Simulation summary

MACE-MPA-0 (machine-learned potential) predicts that ScMg3AlO6 in R3m (remark: without LO-TO splitting) has a highest zone-center phonon frequency of 680 cm⁻¹.
DFT (LDA) gives plattnerite (plumbic oxide) ((100) in-plane biaxial strain of +2.4%) (remark: without LO-TO splitting) a highest zone-center phonon frequency of 625 cm⁻¹. Experiment gives unstrained PbO2 (P42/mnm) a highest zone-centre phonon of 653 cm⁻¹ (Raman).
hybrid DFT (HSE06) predicts that GeLaNb in P4/nmm (remark: without LO-TO splitting) has a highest zone-center phonon frequency of 246 cm⁻¹.
DFT (PBEsol) predicts that CuIn2Zr in P4/mmm (lattice parameters set to ZrAgIn2 values) (remark: without LO-TO splitting) has a highest zone-center phonon frequency of 198 cm⁻¹.
DFT (PBEsol) gives LuO8ScTa2 in I-4m2 (remark: without LO-TO splitting) a highest zone-center phonon frequency of 948 cm⁻¹.
DFT (PBEsol) predicts that CdMgSe4Zn2 in P3m1 (remark: without LO-TO splitting) has a highest zone-center phonon frequency of 305 cm⁻¹.
PET-MAD-S 1.6 (machine-learned potential) predicts that Al2AsGaN2 in Cm (remark: without LO-TO splitting) has a highest zone-center phonon frequency of 670 cm⁻¹.
rigid-ion Morse (force field) gives ilmenite-type zinc tin trioxide in R-3 (uniaxially strained by +3.6% along [0001]) (remark: without LO-TO splitting) a highest zone-center phonon frequency of 734 cm⁻¹.